Computed values

| compound | symmetry | case | functional | remark | result | experimental value |
|---|---|---|---|---|---|---|
| ilmenite NaBiO3 | R-3 | - | r2SCAN+rVV10 | - | atomic volume 14.0 Å^3/atom | volume 14.31 Å³/atom (diffraction) |
| calcium ferrite-type SrSc2O4 | - | - | PBEsol | - | atomic volume 12.2 Å^3/atom | - |
| tetragonal ordered Hg0.2Cd0.8S | I-4 | neutral S monovacancy (V_S), under sulfur-rich conditions | HSE06 | - | energy of formation 2.39 eV | - |
| monoclinic Sr3Ga2As4 (strontium gallium arsenide) | C2/c | - | LDA | - | rigidity modulus 29 GPa; E 72 GPa | - |
| La4Ir | I41/amd | - | PBEsol | - | atomic volume 32.9 Å^3/atom | - |
| orthorhombic NiPd2Te2 (nickel palladium telluride) | Ibam | - | r2SCAN | - | ΔEf -0.30 eV per atom | - |
| monoclinic Ba2Ru3O10 (barium ruthenium oxide) | C2/m | (001) surface | r2SCAN | - | surface energy per unit area 0.58 J/m^2 | - |
| hexagonal BaGeTeO6 | P-6c2 | - | r2SCAN+rVV10 | - | atomic volume 14.5 Å^3/atom | - |
| CdZn4Se4S | Imm2 | - | r2SCAN | - | computed direct band gap 1.75 eV | - |
| Zn3Ga2Se6 | C2 | - | HSE06 | - | computed bandgap 2.16 eV | - |
| monoclinic ordered Sn0.5Ge0.5Te | Pm | - | the study of doping limits (r2SCAN, against HSE06's band edges) | - | depth of the n-type pinning level below the bottom of the conduction band 0.42 eV; p-type doping limit relative to the valence band maximum -0.66 eV | - |
| tetragonal intermetallic LiAu6Zn2 | P42/mnm | - | r2SCAN | - | rigidity modulus 22 GPa; E 64 GPa | - |
| orthorhombic Te6O11Cl2 | Cmcm | interstitial O (O_i) | the study of a defect in DD-RSH-CAM (with r2SCAN+rVV10's lattice and size correction) | - | donor level below the CBM (DD-RSH-CAM) 3.82 eV; DD-RSH-CAM acceptor ionisation energy of the defect, measured from the valence band edge 2.44 eV; DD-RSH-CAM energy separation between the deepest defect level and the nearer of the VBM and CBM 2.44 eV | - |
| Pt3Ge2 | Cmcm | (110) surface | RPBE | - | RPBE-calculated carbon adsorption energy ΔE_C* 3.63 eV | - |
| hexagonal intermetallic MnCu4In | P63mc | - | r2SCAN | - | calculated density 8.55 g/cm3; energy relative to competing phases -11 meV per atom; energy of cohesion 3.60 eV per atom; DOS(EF) 0.27 per eV per atom | - |
| orthorhombic CaScO(BO3) | Pnma | - | HSE06 | - | computed direct band gap 6.19 eV | - |
| (11-2) monoclinic GeI2Cl surface | C2/m | - | r2SCAN+rVV10 | - | surface energy per unit area 0.10 J/m^2 | - |
| ScGa3N4 | Cm | interstitial Pd | r2SCAN, against HSE06's band edges | - | EC − ED 2.07 eV; depth of the defect's deepest level from the nearer band edge 1.32 eV | - |
| tetragonal AgCuZnSiTe4 | I-4 | - | r2SCAN | - | ΔEf -0.21 eV per atom | - |
| spinel ZnMn2O4 | - | - | r2SCAN+U | - | ΔEf -1.97 eV per atom | formation enthalpy -1337 kJ/mol (hetaerolite, 298.15 K) |
| monoclinic SnSeS | P21/c | - | r2SCAN+rVV10 | - | atomic volume 29.1 Å^3/atom | - |
| (201) monoclinic Pd8Ge2P surface | C2/m | - | r2SCAN | on (201), next to Pd | H2O dissociation barrier relative to the adsorbed molecule at the r2SCAN level 1.36 eV; kinetic barrier to dissociative adsorption of H2O gas with the r2SCAN meta-GGA 0.86 eV; r²SCAN co-adsorption energy of adjacent H2O fragments 0.27 eV; TS energy for H2O bond scission calculated with the r2SCAN meta-GGA 0.857 eV | - |
| monoclinic intermetallic Sr2ZnAl3 | Cm | - | r2SCAN | - | bulk modulus 45 GPa | - |
| tetragonal intermetallic Ni4Os3 | I4/mmm | - | r2SCAN | - | rigidity modulus 154 GPa; E 391 GPa | - |
| orthorhombic ZnFeRhO4 (zinc iron rhodium oxide) | Imma | - | HSE06 | - | maximum on-site magnetic moment 4.05 Bohr magnetons; μ_0M_s 0.00 T; E(lowest non-FM order) − E(FM) -4 meV per magnetic atom | - |
| tetragonal ordered Mg0.2Zn0.8O | I4/m | - | r2SCAN+rVV10 | - | magnetic moment 0.00 μB/atom | - |
| rhombohedral HgP (mercury phosphide) | R-3m | - | r2SCAN | - | magnetic moment 0.00 μB/atom | - |
| Mg3ZnTe4 | I-42m | (102) surface, slab: large | the study of adsorption in HSE06+D4 (starting from r2SCAN+rVV10's structures) | - | adsorption energy E_ads of CO calculated using HSE06 with the D4 dispersion correction -0.52 eV | - |
| tetragonal Y5AgTe4 (yttrium silver telluride) | I4/m | (310) surface | r2SCAN+rVV10 | - | surface energy per unit area 0.69 J/m^2 | - |
| trigonal V2C (vanadium carbide) | P-3m1 | - | r2SCAN | - | atomic volume 10.8 Å^3/atom | V2C (Pbcn): volume 10.99 Å³/atom (diffraction) |
| L12 LiAl3 | - | - | HSE06 | - | computed bandgap 0.00 eV | - |
| monoclinic Cr2TiSe4 (chromium titanium selenide) | C2/m | - | r2SCAN | - | magnetic moment 1.14 μB/atom | - |